HfVGe in #129, (100) slab, 11.0 Å film by DFT (PBEsol) → surface energy 2.6 J/m2
Rb2NaIrCl6 in #164 by DFT (PBEsol) → volume 28 Å³/atom
Zn7S3Te4 in Imm2 by Stillinger-Weber (force field) → bulk modulus 86 GPa
ZrV3C4 in R-3m, (11-20) surface, 7.5 Å film by hybrid DFT (HSE06) → calculated band gap 0.0 eV
Hf2Se3Te in Pm, Sb substituting for Se (site 2 of 3), 1 in 12 by DFT-LDA (remark: doubtful: it includes the strain energy of another functional's geometry) → substitution energy 2.3 eV
LaNbO4 in P2/c, (010) surface, 5.7 Å film by DFT (PBEsol) → electron affinity 2.7 eV
MgPb2SSe2 in #156 by PET-OMat-S (machine-learned potential) → volume 26 Å³/atom
MoRu6Al5 in #71, (001) slab, 12.7 Å film by r2SCAN+D3(BJ) → surface energy 2.9 J/m2
BiNbO4 in P-1, Ru substituting for Nb (site 1 of 2), 1 in 4 by hybrid DFT (HSE06) → calculated widest gap near the Fermi level 1.990 eV, calculated gap between filled and empty levels 1.990 eV, net spin moment of the cell 3 μB, largest spin moment on one atom 1.623 μB [measured: undoped BiNbO4 (P-1): band gap 3.36 eV (powder, diffuse reflectance)]
TiVO4 in #44, (010) slab, 9.4 Å film by DFT (PBEsol) → magnetic moment 0.2 μB/atom
Cd6ZnSe3Te4 in #8, Sb-on-Te substitution (Sb_Te) (site 3 of 4), 8.33% Sb by DFT (PBEsol) → calculated widest gap near the Fermi level 0.247 eV, calculated gap between filled and empty levels 0.000 eV
YHfCu4 in #123, Ag-on-Cu substitution (Ag_Cu) (10-fold site), 3.12% Ag by DFT (r2SCAN) → lattice constant a 3.361 Å, lattice constant c 8.609 Å, mean distance from the doped site to its 10 nearest neighbours 2.809 Å, change in volume per atom 0.809 %
HfSn2S3Se3 in #156 by DSH → calculated widest gap near the Fermi level 1.518 eV, calculated gap between filled and empty levels 1.518 eV
Ga2Al5P4As3 in #1, neutral Al vacancy (V_Al) (site 5 of 5), 28-atom cell by DFT (PBEsol) (remark: doubtful: the moment doesn't fit the electron count, so bands are partly filled on this k-mesh) → net spin moment of the cell 0.667 μB, largest spin moment on one atom 0.120 μB
RbNa2P in #59 by DFT (PBEsol) → volume 29 Å³/atom
RhPoBr, sheet by DFT (PBEsol) → electron affinity 4.0 eV
CuAl2-type Ta2Ni in I4/mcm, Pd substituting for Ni, 1 in 8 by SevenNet-l3i5 (machine-learned potential) → substitution energy 0.5 eV
Sr2LaRh in #8 by hybrid DFT (HSE06) → density of states within about 0.4 eV of the Fermi level 0.672 states/eV per atom
Mn4GeS8 in R-3m by HISS → largest spin moment on one atom 4.387 μB
LiInRh4O8 in #216, neutral O vacancy (V_O) (next to 1 In and 3 Rh), 28-atom cell by DFT (PBEsol) → calculated widest gap near the Fermi level 0.221 eV, calculated gap between filled and empty levels 0.221 eV
V9Ir in #12, (010) slab, 8.4 Å film by hybrid DFT (HSE06) (remark: doubtful: it includes the strain energy of another functional's geometry) → surface energy 2.9 J/m2
SrMgPt2Si2 in #164, neutral interstitial Mg (Mg_i), 54-atom cell by DFT (PBEsol) → density of states within about 0.4 eV of the Fermi level 0.381 states/eV per atom
Nb3MoN4 in #187, B-on-N substitution (B_N) (next to 6 Nb), 1 in 16 by MACE-MPA-0 (machine-learned potential) → substitution energy 1.1 eV
AgRhF4 in #15, neutral Ag vacancy (V_Ag), 24-atom cell by WC → net spin moment of the cell 0.990 μB, largest spin moment on one atom 0.216 μB